InGa5BSb7 (R3m); DFT-HSE06; volume per atom: 28.2 Å^3/atom
BaAuIn2Ge (I4mm); r²SCAN+D3(BJ); volume per atom: 25.5 Å^3/atom
MoS₃ (Imma); CHGNet 0.3.0 (machine-learned potential); volume per atom: 19.2 Å^3/atom
CuAu-ordered Ga₀.₅Al₀.₅As, at p = 4 GPa; DFT-r2SCAN; volume per atom: 21.7 Å^3/atom
W₂P₃ (P6₃/mmc); vdW-DF-cx; volume per atom: 15.6 Å^3/atom
Ti₄MoWC₄ (Pm), (001) biaxial strain, ε = -0.75%; DFT-PBEsol; volume per atom: 11.3 Å^3/atom
Cs₂PdF₆ (P3̄m1); r²SCAN+D3(BJ)-ATM; volume per atom: 18.2 Å^3/atom [experiment: Cs2PdF6 (Fm-3m): volume 20.25 Å³/atom (diffraction)]
Mn3HgS2Te2 (P3m1); DFT-PBEsol (remark: not the ground state); volume per atom: 26.1 Å^3/atom